AlCu (space group P-6m2) was studied in LDA, where its density equals 5.867 g/cm³, its mean distance to the nearest neighbour equals 2.534 Å, its lattice constant a equals 2.731 Å, its lattice constant c equals 3.968 Å and its mean distance from the Al site to its 12 nearest neighbours equals 2.632 Å. Experimentally, AlCu (body-centered orthorhombic) has a density of 5.13 g/cm³.
Ge5Sn (space group P2/m) was studied in GGA-PBEsol, where its density equals 5.378 g/cm³, its mean distance to the nearest neighbour equals 2.495 Å, its lattice constant a equals 7.152 Å, its lattice constant b equals 4.123 Å, its lattice constant c equals 10.09 Å and its β of the conventional cell equals 90.04 °.
F3N3Y4 (space group C2) was studied in GGA-PBEsol, where its density equals 4.901 g/cm³, its mean distance to the nearest neighbour equals 2.240 Å, its lattice constant a equals 11.21 Å, its lattice constant b equals 5.338 Å, its lattice constant c equals 5.902 Å and its β of the conventional cell equals 119.3 °.
Within GGA-PBE, 2H-AsGa is found to have a density of 5.007 g/cm³, a mean distance to the nearest neighbour of 2.495 Å, a lattice constant a of 4.066 Å, a lattice constant c of 6.700 Å and a shortest distance from Ga to another atom of 2.495 Å. As measured, it has a = 3.989, c = 6.564 Å (powder). As measured, AsGa (cubic, F-43m) has a density of 5307 kg/m³ (single crystal).
As2Br3Ca6Cl3 (space group Pmmm) was studied in GGA-PBEsol, where its density equals 3.166 g/cm³, its mean distance to the nearest neighbour equals 2.865 Å, its lattice constant a equals 5.722 Å, its lattice constant b equals 5.836 Å and its lattice constant c equals 11.56 Å.
AgS3 (space group Im-3m) was studied in GGA-PBE, where its density equals 4.823 g/cm³, its mean distance to the nearest neighbour equals 2.599 Å, its lattice constant a equals 5.199 Å and its mean distance from the S site to its 6 nearest neighbours equals 2.599 Å.
Within GGA-PBE, CuAu-ordered GaP0.5As0.5 is found to have a density of 4.581 g/cm³, a mean distance to the nearest neighbour of 2.421 Å, a lattice constant a of 3.977 Å, a lattice constant c of 5.624 Å and a mean distance from the Ga site to its 4 nearest neighbours of 2.436 Å.
Within r²SCAN, Hf3NbO8 (space group Pm-3m) ((001)-plane biaxial strain: -3%) is found to have a density of 10.39 g/cm³, a mean distance to the nearest neighbour of 2.139 Å, a shortest distance from Hf to its first shell of neighbours of 2.142 Å, a longest distance from Hf to its first shell of neighbours of 2.147 Å and a strain normal to the (001) plane of 1.508 %.
Within GGA-PBEsol, BaH2 (space group Fm-3m) is found to have a density of 3.812 g/cm³, a mean distance to the nearest neighbour of 2.701 Å, a lattice constant a of 6.239 Å and a mean distance from the Ba site to its 8 nearest neighbours of 2.701 Å. In the lab, BaH2 (C29, Pnma) shows a density of 4.21 g/cm³.
Within GGA-PBE, Co3MgO4 (space group Cm) is found to have a density of 4.618 g/cm³, a mean distance to the nearest neighbour of 1.969 Å, a lattice constant a of 11.84 Å, a lattice constant b of 3.260 Å, a lattice constant c of 5.611 Å and a β of the conventional cell of 118.3 °.
Within GGA-PBEsol, NbP (space group P6_3/mmc) is found to have a density of 5.453 g/cm³, a mean distance to the nearest neighbour of 2.430 Å, a lattice constant a of 4.208 Å, a lattice constant c of 4.919 Å and a shortest distance from Nb to another atom of 2.430 Å. In experiments on NbP (tetragonal, I41md), the density is 6.5 g/cm³ (298 K).
Mn2SiB (space group Pmn21) was studied in GGA-PBEsol, where its density equals 6.167 g/cm³, its mean distance to the nearest neighbour equals 2.125 Å, its lattice constant a equals 3.036 Å, its lattice constant b equals 5.996 Å, its lattice constant c equals 4.402 Å and its mean distance from the Si site to its 9 nearest neighbours equals 2.301 Å.
AlGaNSb (space group Pmm2) was studied in GGA-PBE, where its density equals 5.091 g/cm³, its mean distance to the nearest neighbour equals 2.160 Å, its lattice constant a equals 3.293 Å, its lattice constant b equals 4.029 Å, its lattice constant c equals 5.715 Å and its mean distance from the Sb site to its 4 nearest neighbours equals 2.723 Å.
Hf2O8SnZr (space group Pmm2) was studied in GGA-PBE, where its density equals 8.345 g/cm³, its mean distance to the nearest neighbour equals 2.059 Å, its lattice constant a equals 3.598 Å, its lattice constant b equals 3.604 Å, its lattice constant c equals 10.66 Å and its mean distance from the Sn site to its 4 nearest neighbours equals 2.069 Å.
AsTa (space group P6_3mc) was studied in r²SCAN, where its density equals 11.43 g/cm³, its mean distance to the nearest neighbour equals 2.604 Å, its lattice constant a equals 3.050 Å, its lattice constant c equals 9.227 Å and its mean distance from the As site to its 4 nearest neighbours equals 2.655 Å.
full-Heusler AlFe2Nb ((001)-plane biaxial strain: +0.75%) was studied in GGA-PBE, where its density equals 7.386 g/cm³, its mean distance to the nearest neighbour equals 2.567 Å, its shortest distance from Al to its first shell of neighbours equals 2.567 Å, its longest distance from Al to its first shell of neighbours equals 2.567 Å and its strain normal to the (001) plane equals -0.470 %.
GaMn3N (space group Pm-3m) was studied in GGA-PBEsol, where its density equals 7.981 g/cm³, its mean distance to the nearest neighbour equals 2.017 Å, its lattice constant a equals 3.726 Å and its mean distance from the Mn site to its 2 nearest neighbours equals 1.863 Å. Experiment gives it a = 3.885 Å (cubic, 298 K).
Within r²SCAN, CuAu-ordered Ga0.5Al0.5N (space group P-4m2) is found to have a density of 4.754 g/cm³, a mean distance to the nearest neighbour of 1.906 Å, a lattice constant a of 3.138 Å, a lattice constant c of 4.423 Å and a mean distance from the N site to its 4 nearest neighbours of 1.920 Å.
In (space group R-3m) was studied in GGA-PBEsol, where its density equals 7.298 g/cm³, its mean distance to the nearest neighbour equals 3.139 Å, its lattice constant a equals 3.570 Å, its lattice constant c equals 7.101 Å and its mean distance from the In site to its 6 nearest neighbours equals 3.139 Å. As measured, In (A6, I4/mmm) has a density of 7.31 g/cm³ (298 K).
zinc-blende TeZn (uniaxially strained by -1.6% along [001]) was studied in GGA-PBE, where its density equals 5.456 g/cm³, its mean distance to the nearest neighbour equals 2.672 Å, its shortest distance from Te to its first shell of neighbours equals 2.672 Å, its longest distance from Te to its first shell of neighbours equals 2.672 Å and its mean transverse strain equals 0.570 %. As measured, unstrained TeZn (F-43m) has a density of 5.6 g/cm³.
Within GGA-PBE, AlO6Y3 (space group R3) is found to have a density of 5.021 g/cm³, a mean distance to the nearest neighbour of 2.052 Å, a lattice constant a of 5.566 Å, a lattice constant c of 14.41 Å and a mean distance from the Y site to its 6 nearest neighbours of 2.298 Å.
Within r²SCAN, Cd2HgMgS4 (space group Cm) is found to have a density of 4.820 g/cm³, a mean distance to the nearest neighbour of 2.502 Å, a lattice constant a of 15.23 Å, a lattice constant b of 4.143 Å, a lattice constant c of 7.139 Å and a β of the conventional cell of 117.9 °.
Within LDA, EuO6SrTi2 (space group I-42m) is found to have a density of 6.337 g/cm³, a mean distance to the nearest neighbour of 2.050 Å, a lattice constant a of 5.394 Å, a lattice constant c of 7.769 Å and a mean distance from the Sr site to its 12 nearest neighbours of 2.722 Å.
GeIr3PdSi (space group Pmma) was studied in GGA-PBE, where its density equals 14.89 g/cm³, its mean distance to the nearest neighbour equals 2.501 Å, its lattice constant a equals 5.494 Å, its lattice constant b equals 3.895 Å, its lattice constant c equals 8.167 Å and its mean distance from the Ir site to its first shell of neighbours equals 2.745 Å.
Within GGA-PBE, MgSSe2Zn2 (space group P-3m1) is found to have a density of 5.043 g/cm³, a mean distance to the nearest neighbour of 2.647 Å, a lattice constant a of 3.768 Å, a lattice constant c of 9.243 Å and a mean distance from the Zn site to its 6 nearest neighbours of 2.637 Å.
Within GGA-PBEsol, Sn (space group Fm-3m) (remark: doubtful) is found to have a density of 7.409 g/cm³. Experimentally, Sn (white, tetragonal, I41/amd) has a density of 7.31 g/cm³ (298 K).
N2ScY (space group P2/m) was studied in GGA-PBEsol, where its density equals 5.268 g/cm³, its mean distance to the nearest neighbour equals 2.313 Å, its lattice constant a equals 5.722 Å, its lattice constant b equals 3.306 Å, its lattice constant c equals 10.96 Å and its β of the conventional cell equals 100.1 °.
ZnCdO2 (space group P4/mmm) was studied in GGA-PBEsol, where its density equals 7.590 g/cm³, its mean distance to the nearest neighbour equals 2.252 Å, its lattice constant a equals 3.192 Å, its lattice constant c equals 4.504 Å and its mean distance from the Zn site to its 6 nearest neighbours equals 2.256 Å.
InAl2N3 (space group P3m1) was studied in GGA-PBEsol, where its density equals 4.835 g/cm³, its mean distance to the nearest neighbour equals 1.922 Å, its lattice constant a equals 3.229 Å, its lattice constant c equals 8.018 Å and its mean distance from the Al site to its 4 nearest neighbours equals 1.935 Å.
NiAs-type CrTe (space group P63/mmc) (spins alternating (10-10) planes) was studied in GGA-PBE, where its density equals 6.609 g/cm³ and its mean distance to the nearest neighbour equals 2.820 Å.
ordered AlSe0.75S0.25 (space group P3m1) was studied in r2SCAN+D3(BJ), where its density equals 3.255 g/cm³, its mean distance to the nearest neighbour equals 2.407 Å, its lattice constant a equals 3.693 Å, its lattice constant c equals 32.55 Å and its mean distance from the Al site to its 4 nearest neighbours equals 2.449 Å.
Ru2Pt (space group C2/c) was studied in GGA-PBE, where its density equals 15.33 g/cm³, its mean distance to the nearest neighbour equals 2.695 Å, its lattice constant a equals 8.237 Å, its lattice constant b equals 4.754 Å, its lattice constant c equals 5.199 Å and its β of the conventional cell equals 122.3 °.